PET-OMAD-S (machine-learned potential) run on HgAs2 (space group I4122) finished: arithmetic mean of the Voigt and Reuss shear moduli = 16.94 GPa, VRH-averaged elastic modulus E = 44.34 GPa, c11 = 42.87 GPa, c12 = 31.38 GPa, c13 = 34.36 GPa, c33 = 76.46 GPa
MACE-MPA-0 (machine-learned potential) run on LiAgTa₂O₆ (space group R32, rhombohedral), superlattice with a 1 + 1 repeat finished: K0 = 158 GPa
HSE06 run on Zn₂PI, 2D form finished: calculated direct band gap = 2.053 eV
PBEsol run on CoNiTe₄ (space group P3̄m1, trigonal), superlattice with a 2 + 2 repeat finished: mass density = 8.013 g/cm³, avg. NN distance rNN = 2.539 Å, cell parameter a = 3.789 Å, unit-cell edge length c = 20.94 Å, average bond length from Ni to its 6 closest atoms = 2.549 Å, average bond length from Co to its 6 closest atoms = 2.531 Å
r²SCAN+rVV10 run on InGaSe2, sheet (remark: doubtful) finished: conduction band minimum below the vacuum level = 4.35 eV
PET-OMat-S (machine-learned potential) run on PtNiCu (space group P3m1, trigonal) finished: arithmetic mean of the Voigt and Reuss shear moduli = 79.40 GPa, VRH-averaged elastic modulus E = 209.3 GPa, c11 = 338.4 GPa, c12 = 137.7 GPa, c13 = 117.2 GPa, c33 = 309.0 GPa
PBE+D3(BJ) run on zirconium ditelluride (ZrTe₂), 2D form, untwisted bilayer, Te over a subsurface Te site of the other layer finished: electron work function = 4.88 eV
HSE06@PBE run on GaS, sheet, two layers, turned 180°, S over Ga finished: IP = 6.45 eV
PET-OMAD-S (machine-learned potential) run on AgPt (space group Pmmn), 2 + 2 superlattice finished: cell volume per atom = 15.7 Å^3/atom
MS2 run on hexagonal lanthanum bromide finished: calculated band-gap energy = 3.69 eV [lab value: band gap 5.9 eV]
HSE06 run on cadmium bromide (CdBr₂), 2D form, bilayer, parallel stacking, Br over Cd finished: calculated band-gap energy = 4.26 eV
optB88-vdW run on aluminum antimonate (AlSbO₄) (space group P6₃mc, hexagonal) finished: enthalpy of formation = -1.67 eV per atom
r²SCAN run on TiCrN₂ (space group P4/mmm, tetragonal), superlattice with a 1 + 1 repeat finished: enthalpy of formation = -1.39 eV per atom
r²SCAN+rVV10 run on HfTiNb₂C₂N₂ (space group P3m1, trigonal), superlattice with a 1 + 1 repeat finished: density of states within about 0.4 eV of the Fermi energy = 0.233 states/eV per atom
r²SCAN run on TiMoSiGe (space group P6̄m2, hexagonal), superlattice with a 2 + 2 repeat finished: cell volume per atom = 15.4 Å^3/atom
HSEsol run on Sr₂MnWO₆ (space group Fm3̄m, cubic) finished: total magnetic moment per atom = 0.50 Bohr magnetons per atom
HSE06@PBE run on calcite-type gallium borate (space group R3̄c, rhombohedral) finished: calculated band-gap energy = 6.04 eV
WC run on wurtzite aluminum antimonide (space group P6₃mc, hexagonal) finished: cell volume per atom = 29.1 Å^3/atom [lab value: AlSb (F-43m): volume 28.86 Å³/atom (diffraction)]
Stillinger-Weber (force field) run on Cd₂SSe (space group P4̄m2, tetragonal) finished: cell volume per atom = 26.2 Å^3/atom
PET-OMat-S (machine-learned potential) run on ZrWSn₂Se₈ (space group C2/m, monoclinic) finished: K0 = 29 GPa
PBE+D3 run on Sb₂SeTe₂, 2D form, bilayer, parallel stacking, Te over Se (remark: doubtful) finished: IP = 5.29 eV
LDA run on SnSiCS, 2D form, 2L, θ = 180°, Sn atop S (remark: doubtful: the gap is so narrow that the bands may be crossed or inverted) finished: calculated direct band gap = 0.371 eV
PBE run on Mn₂Ni₂SeSTe₂ (space group P3m1, trigonal), superlattice with a 1 + 1 repeat (remark: doubtful) finished: total magnetic moment per atom = 0.79 Bohr magnetons per atom
MACE-MPA-0 (machine-learned potential) run on In₂GaSb₃ (space group I4̄m2, tetragonal) finished: enthalpy of formation = -0.13 eV per atom
MACE-MPA-0 (machine-learned potential) run on Mg₂SnSiO₆ (space group R3, rhombohedral) finished: c44 = 110.9 GPa, highest phonon frequency at q = 0 for the cell used in the calculation = 743.4 cm⁻¹, Poisson's ratio νH in the Hill approximation = 0.260, polycrystalline longitudinal elastic wave velocity vl = 8.379 km/s, aggregate shear-wave velocity VS = 4.770 km/s, elastic Debye temperature θD = 730.5 K
LDA run on calcium bromide chloride (CaBrCl) (space group P2/m, monoclinic), superlattice with a 1 + 1 repeat (remark: doubtful) finished: hole effective mass mh* harmonically averaged over directions = 1.225 m₀
r²SCAN run on half-Heusler LuPtBi (space group F-43m) (remark: doubtful: it includes the strain energy of another functional's geometry) finished: enthalpy of formation = -1.14 eV per atom
PET-MAD-S 1.6 (machine-learned potential) run on LuSbPNF2 (space group Pm), 2 + 2 superlattice finished: K0 = 60 GPa
PET-OMAD-S (machine-learned potential) run on Ag₃Au₃In₂ (space group P6̄m2, hexagonal) finished: arithmetic mean of the Voigt and Reuss shear moduli = 24.32 GPa, VRH-averaged elastic modulus E = 68.01 GPa, c11 = 136.2 GPa, c12 = 99.03 GPa, c13 = 94.32 GPa, c33 = 158.1 GPa
PBE run on MgZnSSe (space group Pm, monoclinic), superlattice with a 2 + 2 repeat finished: mass density = 3.574 g/cm³, avg. NN distance rNN = 2.432 Å, cell parameter a = 6.992 Å, b lattice parameter = 4.037 Å, unit-cell edge length c = 13.22 Å, conventional-cell β = 90.03 °
PET-MAD-S 1.6 (machine-learned potential) run on Ta₂MoWCN (space group P2/m, monoclinic), superlattice with a 2 + 2 repeat finished: K0 = 272 GPa
RPBE run on Fe₂Pt₄CuNi (space group P4/mmm, tetragonal), superlattice with a 1 + 1 repeat (remark: not the ground state; doubtful: it includes the strain energy of another functional's geometry) finished: enthalpy of formation = -0.20 eV per atom